| Compound | Space group | Case | Functional | Remark | Result | measured |
|---|---|---|---|---|---|---|
| wurtzite gallium mononitride | #186 | - | DFT-PBE | - | bulk modulus 168 GPa | bulk modulus = 180 GPa |
| rhombohedral SnPbSSe | #160 | - | DFT-PBEsol | - | bulk modulus 57 GPa | - |
| tetragonal Fe4AsPCl2 | #99 | no spin | PBE+D3(BJ) | doubtful | ΔE relative to the FM-initialized calculation 141.6 meV per Fe atom | - |
| Y6SiC2Pb | P4/mmm | - | DFT (LDA) | - | E_f -0.61 eV atom⁻¹ | - |
| Cd3ZnS4 | Pm | on the lattice of Cd3ZnSe4 | HSE06@PBE | - | theoretical Eg 1.83 eV | - |
| ordered HfSe0.25S0.75Te | - | free-standing 2D crystal, -1% biaxial strain in its plane | DFT-PBEsol | - | mean nearest-neighbour distance 2.638 angstrom; thickness t measured between outermost atomic centres 3.438 angstrom; shortest center-to-vertex distance in the Hf coordination polyhedron 2.505 angstrom; first-shell Hf bond distance (max.) 2.873 angstrom | - |
| hexagonal titanium(III) nitride | #194 | - | DFT-r2SCAN | - | cell volume per atom 9.5 Å3/atom | TiN (Fm-3m): volume = 9.51 Å³/atom (diffraction) |
| Ge2S3Se | P3m1 | - | DFT (LDA) | doubtful: it includes the strain energy of another functional's geometry | E_f -0.30 eV atom⁻¹ | - |